WC-type CV, biaxially strained by -1% in the (0001) plane by WC => volume 9.0 Å³/atom; vs experiment: unstrained CV (Fm-3m): volume = 9.14 Å³/atom (diffraction)
GeSiC2 in P3m1, -1% biaxial strain in the (0001) plane by GGA-PBEsol => volume 10.9 Å³/atom